HSE06 run on Cs2 Ni1 Rh2 S4 (Cmme, #67), -2.4% equibiaxial strain in (001) finished: computed lowest direct band-gap energy E_dir = 0.674 eV
LDA run on Fe2N (P-3m1) finished: D(E) averaged from about 0.2 eV below to about 0.2 eV above EF = 1.142 states/eV per atom, average Fermi velocity = 2.359 10⁵ m/s, spin polarization near EF = -53.54 %, largest local spin magnetic moment μ_spin = 1.546 Bohr magnetons [measured: Fe2N (Pbcn): ordered moment = 0.06 μB (for Fe, average moment per Fe)]
PBEsol run on Ga5 N4 P1 (I-4m2, #119), +1% biaxial strain in (001), no Poisson relaxation finished: D(E) averaged from about 0.2 eV below to about 0.2 eV above EF = 0.051 states/eV per atom, strain energy per atom = 2.603 meV per atom, mean in-plane normal stress in the tension-positive convention = 3.350 GPa
HSE06 run on Co1 Fe3 Mn1 Pd1 (P3m1, #156) finished: D(E) averaged from about 0.2 eV below to about 0.2 eV above EF = 0.390 states/eV per atom, spin polarization near EF = -48.57 %, largest local spin magnetic moment μ_spin = 3.822 Bohr magnetons
r2SCAN run on hexagonal palladium silicide, -3% equibiaxial strain in (11-20) finished: average volume per atom = 13.9 A^3/atom [measured: unstrained Pd2Si (P-62m): volume = 13.94 Å³/atom (diffraction)]
PBEsol run on Hf2 In4 O12 Si1 (P1, #1) (remark: doubtful) finished: hole eff. mass (directional harmonic avg.) = 4.220 mₑ
PET-OMAD-S (machine-learned potential) run on Bi1 Cd2 Cs2 Sb1 (P4mm, #99) finished: GH = 10.37 GPa, E_VRH = 25.96 GPa, elastic stiffness constant C11 = 36.49 GPa, elastic stiffness constant C12 = 6.91 GPa, elastic stiffness constant C13 = 11.83 GPa, elastic stiffness constant C33 = 24.20 GPa
PBEsol run on PdGeF6 (R-3m) (remark: doubtful) finished: hole eff. mass (directional harmonic avg.) = 2.885 mₑ
HSE06 run on Br6 In2 Rb1 Y1 (R3, #146), +1.6% equibiaxial strain in (10-10) finished: c-axis lattice parameter = 21.46 Å, ρ = 3.539 g/cc, average nearest-neighbor distance = 2.951 Å, minimum first-shell distance around In = 3.206 Å, longest In bond length in the first coordination shell = 3.566 Å
rev-vdW-DF2 run on Hf1 S4 Se4 Sn2 Zr1 (C2/m, #12) finished: Sn-site bond length averaged over the 6 nearest neighbours = 2.605 Å
rev-vdW-DF2 run on bismuth monosulfide (BiS) (P-3m1, #164) (remark: doubtful) finished: D(E) averaged from about 0.4 eV below to about 0.4 eV above EF = 0.162 states/eV per atom
LDA run on cuprous telluride (Cu2Te) (Cmcm, #63), -1% equibiaxial strain in (010) finished: D(E) averaged from about 0.2 eV below to about 0.2 eV above EF = 0.432 states/eV per atom
MACE-MPA-0 (machine-learned potential) run on Bi1 Ce1 O2 Te1 (P21/m, #11) finished: E_form = -2.00 eV/atom
WC run on Bi1 Cu1 In2 (R3m, #160), pressurized to 3 GPa finished: computed band gap Eg = 0.00 eV
GLLB-SC run on ordered Al1.5Ga0.5Se3 (Cm, #8), +3% biaxial strain in (001), no Poisson relaxation finished: electron effective mass = 0.34 mₑ
PBEsol run on Al3 Co1 Cu3 Pt1 (P4mm, #99) finished: D(E) averaged from about 0.2 eV below to about 0.2 eV above EF = 0.335 states/eV per atom, spin polarization near EF = 7.83 %, GH = 51.71 GPa, E_VRH = 140.6 GPa, elastic stiffness constant C11 = 177.8 GPa, elastic stiffness constant C12 = 160.5 GPa
GFN1-xTB (tight binding) run on Mo2 S7 Te1 W2 (P3m1, #156) (remark: doubtful: it relaxed to a cell whose proportions differ from the given one's by over 8%) finished: incompressibility = 63 GPa
PBEsol run on Cu4 In3 Sn3 (P3m1, #156) finished: 589 nm reflectivity = 80.72 %, RI at 589 nm = 2.015, k (589 nm) = 5.721, RI at 193 nm = 0.595, k (193 nm) = 1.961
PBEsol+DMFT run on NiS2 (Pnnm) finished: maximum long-time d-shell magnetic moment in the paramagnetic phase = 0.443 Bohr magnetons, largest equal-time local magnetic moment of any d shell = 1.123 Bohr magnetons, mass enhancement factor = 1.845
PBEsol run on Mg1 O7 Si2 Sn1 (C2, #5) finished: average volume per atom = 11.3 A^3/atom
r2SCAN run on LiZrNiIn (P4222) finished: average volume per atom = 16.7 A^3/atom
rVV10 run on C8H5IN4 (P-1), at 3 GPa finished: computed lowest direct band-gap energy E_dir = 2.181 eV
HSE06 run on Cu2 Se2 Te1 Ti1 (Imm2, #44), +1.5% equibiaxial strain in (001) finished: computed band gap Eg = 1.19 eV
MVS run on Ge4 P4 Ru1 (P1, #1), under uniaxial strain of -2.25% in the [100] direction finished: electron effective mass = 0.27 mₑ
rev-vdW-DF2 run on GeSiC2 (R3m), at 3 GPa finished: average volume per atom = 11.7 A^3/atom
PBEsol run on In3 Mg1 (Pm-3m, #221) finished: D(E) averaged from about 0.2 eV below to about 0.2 eV above EF = 0.390 states/eV per atom
r2SCAN run on Au1 Br2 Cs1 I1 (I4/mmm, #139) (remark: doubtful) finished: electron effective mass = 0.28 mₑ
PBEsol run on NiAgAl2 (Imm2) finished: E_form = -0.23 eV/atom
LDA (VWN) run on LiNbIrTl (F-43m) finished: computed lowest direct band-gap energy E_dir = 1.050 eV
TM run on Al5 Rh2 Ti1 (Cm, #8), in the unit cell of TiNi2Al5 finished: D(E) averaged from about 0.2 eV below to about 0.2 eV above EF = 0.526 states/eV per atom
rev-vdW-DF2 run on Br2 I1 Sc1 (C2/m, #12) finished: electron effective mass = 1.17 mₑ
WC run on Cr1 Ta3 Zr2 (R-3m, #166) finished: computed band gap Eg = 0.00 eV